DFT results

compound	space group	case	method	remark	result	observed
Pd2Si	P31m	Al substituting for Pd (4-fold site), 1 in 18	r2SCAN+SOC	doubtful: it includes the strain energy of another functional's geometry	energy of substitution 1.24 eV	-
S4 Sn1 W1	Cm	2D sheet, 4 monolayers	DFT-LDA	doubtful	electron work function 6.09 eV	-
Co1 Ge1	Pnma	(100) face, t_film = 8.0 Å	hybrid DFT (HSE06)	-	computed VBM–CBM gap 0.00 eV	bulk Co1 Ge1 (P213): band gap 0 eV (metallic, no gap)
Fe4 Hf1 Pt1	F-43m	vanadium replacing Hf, 1 in every 4 substituted	DFT (PBEsol)	doubtful	energy of substitution 1.09 eV	-
Hf1 Ir1 Ni1 Rh1	Pmmm	-	rMS-RPBEl	-	electronic DOS in a window of about ±0.4 eV centered on the Fermi energy 0.791 states/eV per atom	-
K1 P3 Zn4	R-3m	(11-20) face, t_film = 10.0 Å	MACE-MPA-0+D3(BJ) (machine-learned potential)	-	specific surface energy 0.76 J/m^2	-
Ca1 Rh1 Si1	P4/nmm	(100) face, t_film = 6.1 Å	DFT-LDA	doubtful: it includes the strain energy of another functional's geometry	specific surface energy 1.41 J/m^2	-
Pb3 Yb1	Pm-3m	(111) face, t_film = 11.1 Å	BLYP	doubtful: it includes the strain energy of another functional's geometry	specific surface energy 0.18 J/m^2	-